First-principles data

| Compound | Symmetry | System | Functional | Remark | Result | experiment |
|---|---|---|---|---|---|---|
| CuGeO2 | P4/nmm, no. 129 | under 2.5 GPa | GGA-PBE | - | average DOS within approximately ±0.2 eV of the Fermi level 0.327 states/eV per atom | - |
| cadmoselite (CdSe) | - | +1.6% (0001) biaxial strain | bond-order (force field) | - | E_strained − E_unstrained 3.821 meV atom⁻¹; average in-plane stress (tensile positive) 1.399 GPa | - |
| ordered CdSe0.5Te0.5 | R3m, no. 160 | +2% (0001) biaxial strain | GGA-PBE | without LO-TO splitting | highest optical phonon frequency at Γ 161 cm-1 | - |
| WS3 | Pm-3m, no. 221 | +1.5% (001) biaxial strain | optB88-vdW | doubtful | lowest optical-branch frequency at the BZ center (negative for an imaginary mode) -67.11 cm-1 | - |
| PdSr2O3 | Immm, no. 71 | -1.5% (100) biaxial strain | r²SCAN | - | E_strained − E_unstrained 7.180 meV atom⁻¹; average in-plane stress (tensile positive) -4.961 GPa | - |
| ZnCs3Cl5 | I4/mcm, no. 140 | - | GGA-PBEsol | - | volumetric mass density 3.561 g/cc; mean nearest-neighbour (NN) spacing 2.783 angstrom; cell parameter a 9.131 angstrom; c-axis lattice parameter 14.35 angstrom; Cs-site bond distance averaged over the first neighbor shell 3.583 angstrom | a = 9.242, c = 14.493 Å (292 K, diffraction) |
| GeSi3C3Sn | Cm, no. 8 | - | PET-OMAD-S (machine-learned potential) | - | heat of formation 0.2 eV/atom | - |
| NiCu7In4 | P-3m1 | - | PET-OMat-S (machine-learned potential) | - | elastic stiffness constant C44 16.15 GPa; Voigt-Reuss-Hill Poisson ratio ν_VRH 0.417; aggregate compressional wave velocity VP 3.845 km s⁻¹; aggregate shear-wave velocity VS 1.451 km s⁻¹; Debye temperature from elastic wave velocities 198.9 K | - |